DFT results

BaV2O5(SeO3) (space group Pnma, #62) / r²SCAN+D3 / a 13.901 Å / lattice parameter b 5.357 Å / lattice parameter c 8.941 Å; vs experiment: a = 13.929, b = 5.379, c = 8.985 Å (296 K, diffraction, on the paper's own axes)
cementite-type Pd3Si / revPBE+D3 / a 5.675 Å / lattice parameter b 7.518 Å / lattice parameter c 5.234 Å; vs experiment: a = 5.735, b = 7.555, c = 5.26 Å (diffraction, on the paper's own axes)
vacancy-ordered double perovskite Cs2SnI6 / AM05 / a 11.935 Å; vs experiment: a = 11.653 Å (powder, diffraction)
alpha-K2Hg3Sn2S8 / revPBE+D3 / a 19.568 Å / lattice parameter b 9.905 Å / lattice parameter c 8.244 Å; vs experiment: a = 19.563, b = 9.853, c = 8.467 Å (single crystal, single-crystal X-ray diffraction, on the paper's own axes)